| Compound | Space group | System | Method | Remark | Result | experiment |
|---|---|---|---|---|---|---|
| Na2YAgI5Br | P1 | - | revM06 | - | theoretical bandgap 5.82 eV | - |
| TiNbMo3 | R3m | - | PBEsol | - | lowest optical-branch frequency at the BZ center (negative for an imaginary mode) 189.3 cm⁻¹; basal-plane resistivity due to electron-phonon scattering at 300 K 10.46 μΩ·cm; c-axis ρe-ph at 300 K 11.16 μΩ·cm; electron-phonon interaction constant lambda 0.328; mean free path of electrons at 300 K 8.690 nm | - |
| LiIn2AsTe2 | I-4m2 | - | PBEsol+D3 | - | ΔEf -0.45 eV atom⁻¹ | - |
| KInCl3 | R3 | - | r2SCAN+D3(BJ)-ATM | - | electron band mass 0.60 m_e | - |
| Hf4N | Cmmm | - | r2SCAN | - | theoretical bandgap 0.00 eV | - |
| strontium orthosilicate | Fddd | - | r2SCAN+D4 | without LO-TO splitting | ω_max(Γ) 907 cm⁻¹ | - |
| TiSn3S7Se | R3m | - | PET-OMat-S (machine-learned potential) | - | G_VRH 23.07 GPa; polycrystalline Young's modulus (Hill) 57.38 GPa; elastic stiffness constant C11 68.39 GPa; elastic stiffness constant C12 17.06 GPa; elastic stiffness constant C13 22.89 GPa; elastic stiffness constant C33 74.15 GPa | - |
| Ti2SnN | R3m | - | OFR2 | - | ΔEf -1.18 eV atom⁻¹ | - |
| L12 TiCo3 | Pm-3m | +1.5% biaxial strain in the (001) plane | LDA (VWN) | - | magnetic moment per atom 0.00 μB/atom | - |
| Ba2ZnWO6 | Fm-3m | +2.4% biaxial strain in the (110) plane | PET-OMAD-S (machine-learned potential) | - | atomic volume 13.7 A^3/atom | unstrained Ba2ZnWO6 (Fm-3m): volume 13.37 Å³/atom (diffraction) |
| ordered TiPtCuIn0.5Al0.5 | P-4m2 | - | rMS-RPBEl | - | atomic volume 15.1 A^3/atom | - |
| ScTiN | P-6m2 | - | r2SCAN | - | theoretical bandgap 0.00 eV | - |
| TiAg | P-6m2 | (1,1) superlattice | PET-OMat-S (machine-learned potential) | - | atomic volume 17.2 A^3/atom | TiAg (P4/mmm): volume 17.17 Å³/atom (diffraction) |
| Li2AgIrCl6 | P-3m1 | - | PET-OMat-S (machine-learned potential) | - | atomic volume 30.2 A^3/atom | - |
| Hf3Sn2S5Se5 | P3m1 | - | B1WC | - | theoretical Eg^dir 2.114 eV | - |
| PbHgSe2 | R3m | - | r2SCAN+rVV10 | - | ΔEf -0.24 eV atom⁻¹ | - |
| BeCu2SiSe4 | I-42m | - | r2SCAN | - | lowest optical-branch frequency at the BZ center (negative for an imaginary mode) 84.81 cm⁻¹; average lattice thermal conductivity at 300 K 8.210 W/m·K; in-plane (⊥ c) lattice thermal conductivity at 300 K 8.778 W/m·K; κL along the c axis at 300 K 7.072 W/m·K; mean phonon thermal conductivity κph at 300 K, excluding phonon-isotope scattering 8.358 W/m·K | - |
| ordered Mg0.25Zn0.75S0.5Te0.5 | R3m | - | r2SCAN | - | volumetric mass density 4.491 g/cm3; average nearest-neighbor distance ⟨dNN⟩ 2.458 angstrom; cell parameter a 4.109 angstrom; lattice parameter c 40.95 angstrom; average of the 4 shortest interatomic distances from the Mg site 2.706 angstrom | - |
| Rb3Ag2I5 | Immm | - | r2SCAN+D3(BJ)-ATM | - | ΔEf -1.32 eV atom⁻¹ | - |
| AlBiO4 | P3121 | - | DD-r2SCANH | - | theoretical bandgap 4.06 eV | - |
| AlB2-type TiB2 | P6/mmm | - | AM05+SOC | doubtful: it includes the strain energy of another functional's geometry | ΔEf -1.13 eV atom⁻¹ | formation enthalpy -323.8 kJ/mol (298 K) |
| Ba2BiNbO6 | R-3 | -2% biaxial strain in the (0001) plane | r2SCAN | without LO-TO splitting | ω_max(Γ) 777 cm⁻¹ | - |
| SrClBr | R-3m | biaxially strained by +1% in the (11-20) plane | PET-MAD-S 1.6 (machine-learned potential) | - | E(ε) − E(0) 0.859 meV/atom; half-trace of the in-plane stress tensor (compression negative) 0.442 GPa | - |
| Zn5STe4 | R3m | - | PET-MAD-S 1.6 (machine-learned potential) | - | lowest optical-branch frequency at the BZ center (negative for an imaginary mode) 32.59 cm⁻¹; average lattice thermal conductivity at 300 K 7.706 W/m·K; in-plane (⊥ c) lattice thermal conductivity at 300 K 8.014 W/m·K; mean phonon thermal conductivity κph at 300 K, excluding phonon-isotope scattering 7.882 W/m·K | - |
| Ag3Tl2BiO6 | C2/m | - | PBE0-1/3+SOC | - | theoretical bandgap 3.42 eV | - |
| hexagonal lithium zinc antimonide | P6_3mc | - | PBEsol+D3(BJ)+SOC | - | theoretical Eg^dir 0.182 eV | - |
| PtS2 | P63mc | -0.8% biaxial strain in the (0001) plane | HSE06+D3(BJ) | - | theoretical Eg^dir 1.942 eV | - |
| VZnBr4 | C2/m | - | r2SCAN+D3(BJ) | not the ground state; without LO-TO splitting | ω_max(Γ) 245 cm⁻¹ | - |
| MgTaIr2 | P4/mmm | - | PET-OMAD-S (machine-learned potential) | - | elastic stiffness constant C44 111.3 GPa; polycrystalline Poisson's ratio ν (Hill average) 0.287; speed of sound (longitudinal, polycrystalline) 4.240 km s⁻¹; transverse wave speed cT in a polycrystalline solid 2.316 km s⁻¹; Debye characteristic temperature from elastic data 309.2 K | - |
| Y2NiGa | P4/mmm | - | PBEsol | doubtful | Fermi-surface average of vF 3.780 10⁵ m/s | - |
| GaAl2N3 | Immm | biaxially strained by +1.5% in the (010) plane | evGW0@r2SCAN | - | theoretical Eg^dir 4.348 eV | GaAl2N3 (alloy, P63mc): band gap 4.87 eV (film, optical transmittance and reflectance) |
| ordered ZnS0.75Te0.25 | I-42m | - | LDA | - | theoretical bandgap 1.44 eV | - |